Computed values

With hybrid DFT (HSE06), we obtain for CdZnSe2 (No. 26) a calculated smallest direct gap of 1.460 eV. In experiments on CdZnSe2 (alloy, F-43m), the band gap is 2.1 eV (experimental value quoted from Adachi's 2009 compilation).
With PBE+D3(BJ), we obtain for ZrSnS3Se (No. 156) (uniaxial [1-100] strain of +1.5%) a calculated smallest direct gap of 1.175 eV.
Calculations on MgZn2O3 (No. 8) with PBE0@PBE yield a calculated smallest direct gap of 3.926 eV. Experimentally, MgZn2O3 (alloy, P63mc) has a band gap of 3.99 eV (film, optical transmission).
Calculations on zinc-blende ZnS (F-43m) (+3.6% shear strain between [001] and [110]) with HSE06@PBE yield a calculated smallest direct gap of 3.280 eV. In experiments on unstrained ZnS (sphalerite, F-43m), the band gap is 3.6 eV (at Γ).
Calculations on WMoSSe3 (No. 156) (-2% (0001) biaxial strain) with PBE0@PBE yield a calculated smallest direct gap of 2.868 eV.
Calculations on SnO2 (No. 152) (at 5 GPa) with GW (G0W0@PBE) yield a calculated smallest direct gap of 2.507 eV. In the lab, SnO2 (tetragonal, P42/mnm) at ambient pressure shows a band gap of 3.6 eV.
With HSE06@PBE, we obtain for HfZrS4 (Cmmm) (at 4 GPa) a calculated smallest direct gap of 1.127 eV.
Calculations on Ca5Ga2As6 (Pbam) (at 1 GPa) with HSE06@PBE yield a calculated smallest direct gap of 0.741 eV.
Calculations on AsF5 (I4/m) with HSE06@PBE yield a calculated smallest direct gap of 5.906 eV.
Calculations on CaCdHg6S8 (P-42m) with rSCAN yield a calculated smallest direct gap of 0.536 eV.
With HSE06@PBE, we obtain for Sr2AgInO4 (No. 123) (in the Ba2AgInO4 lattice) a calculated smallest direct gap of 2.812 eV.
Calculations on Tl2SnPbI6 (No. 123) (in the Cs2SnPbI6 lattice) with GW (G0W0@PBE) yield a calculated smallest direct gap of 1.003 eV.